DFT results

HSE predicts that NiCu4 (space group I4/m, tetragonal) (biaxially strained by -1.2% in the (001) plane) has a density of states within about 0.2 eV of the Fermi level of 0.291 states/eV per atom, an energy relative to the unstrained cell of 1.631 meV/atom and a mean in-plane stress, positive in tension of -1.980 GPa.
DD-r2SCANH gives PbWO5 (space group Cm, monoclinic) a calculated band gap of 2.08 eV.
SCAN0 gives NaSbSe2 (space group R-3m, rhombohedral) a calculated band gap of 1.87 eV. Experiment gives NaSbSe2 (Fm-3m) a band gap of 1.3 eV (298 K, approximate).
OFR2 gives Ta2V2CN3 (space group Pmm2, orthorhombic) (remark: doubtful: it includes the strain energy of another functional's geometry) a formation energy of -0.96 eV/atom.
rVV10 gives TaHf2Mo3Al2 (space group C2, monoclinic) a density of states within about 0.2 eV of the Fermi level of 1.101 states/eV per atom.
PET-MAD-S 1.6 (machine-learned potential) gives Mg2Cd2Zn2Te5Se (space group C2) a transverse speed of sound in a polycrystal of 1.851 km/s and an elastic Debye temperature of 196.2 K.
HSE predicts that ordered AlAs0.25P0.75 (space group Amm2, orthorhombic) has a calculated smallest direct gap of 2.149 eV.
LDA gives C54 titanium digermanide (space group Fddd, orthorhombic) (biaxially strained by -2% in the (100) plane) a volume of 14.8 Å³/atom. As measured, unstrained TiGe2 (Fddd) has a volume of 15.97 Å³/atom (diffraction).